Crystal & Space group & Case & Method & Remark & Result & expt. \\
\hline
ZnIrF$_{6}$ & P$\bar{3}$1c & - & SevenNet-0 (machine-learned potential) & - & volume 13.0 Å³/atom & - \\
HfZr$_{7}$C$_{4}$O & R3m & - & HSE06 & - & electronic density of states near the Fermi level (within about 0.4 eV) 0.335 states/eV per atom & - \\
C$_{6}$H$_{4}$F$_{4}$Br$_{2}$Bi$_{2}$ & P$\bar{1}$ & - & rVV10 & - & m$_{h}$* (harmonic average over directions) 1.411 m0; isotropic shear modulus μ (Hill approximation) 4.14 GPa; VRH Young's modulus 11.01 GPa; Poisson's ratio (Hill) 0.330 & - \\
In$_{3}$NbO$_{7}$ & C222$_{1}$ & - & PBEsol & - & volume 12.5 Å³/atom & - \\
Ca$_{4}$Al$_{4}$P$_{4}$CN$_{3}$ & I4mm & lattice parameters set to Ca$_{4}$Fe$_{4}$P$_{4}$CN$_{3}$ values & LDA & - & electronic density of states near the Fermi level (within about 0.4 eV) 0.300 states/eV per atom & - \\
CdWSe$_{4}$ & P2/c & - & HSE06 & - & calculated E$_{gap}$ 0.00 eV & - \\
MgCd$_{2}$Zn$_{3}$S$_{6}$ & P3m1 & - & HSE06 & - & electron effective mass m* 0.20 m0 & - \\
In4Ga2N5As & P3m1 & - & MACE-MPA-0 (machine-learned potential) & doubtful: it includes the strain energy of another functional's geometry & formation energy from the elements 0.01 eV atom⁻¹ & - \\
Na$_{2}$LiRhH$_{6}$ & P$\bar{3}$m1 & - & MACE-MPA-0 (machine-learned potential) & - & isotropic shear modulus μ (Hill approximation) 13.09 GPa; VRH Young's modulus 33.53 GPa; elastic modulus C$_{11}$ 60.87 GPa; elastic modulus C$_{12}$ 18.63 GPa; elastic modulus C$_{13}$ 1.19 GPa; elastic modulus C$_{33}$ 66.85 GPa & - \\
WMoRuNi & Pmm2 & -1.6% axial strain in the [010] direction & r²SCAN & - & electronic density of states near the Fermi level (within about 0.2 eV) 0.919 states/eV per atom; Fermi velocity averaged over the Fermi surface 3.447 10⁵ m/s; E$_{strain}$ 4.040 meV atom⁻¹; axial stress under uniaxial loading (tensile positive) -5.785 GPa & - \\
Co$_{2}$Cu$_{4}$Al & C2/m & under biaxial strain of -3% in the (001) plane, other dimensions fixed & PBEsol & doubtful & E$_{strain}$ 23.55 meV atom⁻¹ & - \\
LaAgTiO$_{4}$ & P4/nmm & at 12 gigapascals & B1WC & - & calculated E$_{gap}$ 3.14 eV & - \\
Ca$_{5}$MgTe$_{5}$S & Cm & -1.5% (100) biaxial strain & PET-MAD-S 1.6+D3(BJ) (machine-learned potential) & - & E$_{strain}$ 3.444 meV atom⁻¹; ⟨σ$_{∥}$⟩ (tension positive) -1.264 GPa & - \\
ordered Cs$_{0.5}$K$_{0.5}$TlSe$_{2}$ & I4 & - & r2SCAN+rVV10 & doubtful: it includes the strain energy of another functional's geometry & formation energy from the elements -0.80 eV atom⁻¹ & - \\
Rb$_{4}$IrS$_{4}$ & C2/m & - & r²SCAN & not the ground state & lowest zone-center optical phonon frequency (negative if imaginary) 46.60 cm^-1 & - \\
1T-NbSe2 & P-3m1 & +2.4% uniaxial strain along [1-100] & rVV10 & - & electronic density of states near the Fermi level (within about 0.2 eV) 0.673 states/eV per atom; Fermi velocity averaged over the Fermi surface 4.066 10⁵ m/s; E$_{strain}$ 4.107 meV atom⁻¹; axial stress under uniaxial loading (tensile positive) 2.375 GPa & - \\
ordered W$_{0.5}$Mo$_{0.5}$Se$_{0.25}$Te$_{1.75}$ & P3m1 & - & TASK & - & electron effective mass m* 0.70 m0 & - \\
Ti$_{3}$Fe$_{4}$Sn & P4/mmm & - & WC & - & calculated E$_{gap}$ 0.00 eV & - \\
wolframite-type GaTaO$_{4}$ & - & under biaxial strain of +2% in the (010) plane, other dimensions fixed & HSE06 & - & calculated E$_{gap}$ 4.96 eV & unstrained GaTaO4 (P2/c): band gap = 4.61 eV (powder, diffuse reflectance) \\
ordered Mg$_{1.5}$Zn$_{0.25}$Cd$_{0.25}$CoSi & Cm & - & r²SCAN & - & mass density 4.593 g/cm^3; mean nearest-neighbour distance 2.484 Å; lattice parameter along the a axis 18.93 Å; b-axis length 3.983 Å; cell parameter along the c axis 6.916 Å; conventional-cell β 111.4 deg & - \\
ordered In$_{0.25}$Ga$_{0.75}$P & P3m1 & -2% (10$\bar{1}$0) biaxial strain & GAM & - & m$_{h}$* (harmonic average over directions) 0.373 m0 & - \\
LaRuFeSi$_{2}$ & I$\bar{4}$m2 & - & HSE06 & - & elastic modulus C$_{33}$ 151.1 GPa; elastic modulus C$_{44}$ 75.40 GPa; Poisson's ratio (Hill) 0.212; longitudinal sound velocity v$_{l}$ (polycrystalline) 5.797 km/s; polycrystalline shear wave velocity 3.506 km/s; Θ$_{D}$ (elastic) 449.2 K & - \\
Al$_{5}$BP$_{6}$ & C2/m & - & SevenNet-0 (machine-learned potential) & - & K$_{0}$ 96 GPa & - \\
ordered AgCdIn$_{0.5}$Ga$_{0.5}$ & Pm & under biaxial strain of +3.6% in the (001) plane, other dimensions fixed & PET-OMAD-S (machine-learned potential) & - & E$_{strain}$ 18.43 meV atom⁻¹; ⟨σ$_{∥}$⟩ (tension positive) 3.811 GPa & - \\